{"formula": "CsMn4O8", "sg": "I4/m, No. 87", "xc": "DFT (r2SCAN)", "largest single-site spin moment (m_max) [μB]": 3.280}
{"formula": "Lu2Mn12P7", "sg": "Pm", "xc": "DFT (PBE)", "largest single-site spin moment (m_max) [μB]": 2.550}
{"formula": "Na2CrF5", "sg": "C2/c, No. 15", "xc": "DFT (r2SCAN)", "largest single-site spin moment (m_max) [μB]": 2.870}
{"formula": "FeCo3Ge2O8", "sg": "C2/m", "xc": "DFT (r2SCAN)", "largest single-site spin moment (m_max) [μB]": 3.650}
{"formula": "Na6Cr7O14", "sg": "R-3, No. 148", "xc": "PBE+U", "largest single-site spin moment (m_max) [μB]": 2.950}
{"formula": "Co4SnP10", "sg": "R3m, No. 160", "xc": "DFT (PBE)", "largest single-site spin moment (m_max) [μB]": 0.000}
{"formula": "AgNi3F7", "sg": "Imma, No. 74", "xc": "DFT (r2SCAN)", "largest single-site spin moment (m_max) [μB]": 1.770}
{"formula": "YbMn2Sb2", "sg": "P-3m1", "case": "-1% biaxial strain in the (0001) plane", "measured": "unstrained YbMn2Sb2 (trigonal CaAl2Si2-type, P-3m1): ordered moment = 3.6 μB (for Mn, neutron diffraction)", "xc": "r2SCAN+rVV10", "remark": "4f levels left out; 4f moments left out", "largest single-site spin moment (m_max) [μB]": 4.188, "ΔE vs. the undeformed cell [meV/atom]": 1.632, "average in-plane stress (tensile positive) [GPa]": -1.037}
{"formula": "V2RhMoO8", "sg": "C2/m, No. 12", "xc": "DFT (r2SCAN)", "largest single-site spin moment (m_max) [μB]": 1.550}
{"formula": "MgFeCr4O8", "sg": "Imm2, No. 44", "xc": "DFT (PBE)", "largest single-site spin moment (m_max) [μB]": 3.428}
{"formula": "SrCu3Cr4O12", "sg": "Im-3, No. 204", "xc": "PBE+U", "largest single-site spin moment (m_max) [μB]": 2.810}
{"formula": "yttrium chromite", "sg": "Pnma, No. 62", "case": "+2.4% shear strain between [100] and [001]", "measured": "YCrO3 (Pnma): ordered moment = 2.45 μB (for Cr, at 12 K, by neutron diffraction, on a powder)", "xc": "DFT (PBEsol)", "remark": "not the ground state", "largest single-site spin moment (m_max) [μB]": 2.317, "ΔE vs. the undeformed cell [meV/atom]": 2.293, "shear stress component [GPa]": 2.845}
{"formula": "Gd3Ni6Si2", "sg": "Im-3m, No. 229", "xc": "PBE+U", "largest single-site spin moment (m_max) [μB]": 6.920}
{"formula": "Sr2FeTeO6", "sg": "I4/m, No. 87", "xc": "DFT (r2SCAN)", "largest single-site spin moment (m_max) [μB]": 3.667}
{"formula": "KLaRu2O6", "sg": "P4/mmm", "case": "-2.4% uniaxial strain along [001]", "xc": "DFT (PBE)", "remark": "doubtful", "largest single-site spin moment (m_max) [μB]": 0.000}
{"formula": "Fe4B6O15", "sg": "R3", "xc": "DFT (r2SCAN)", "largest single-site spin moment (m_max) [μB]": 4.180}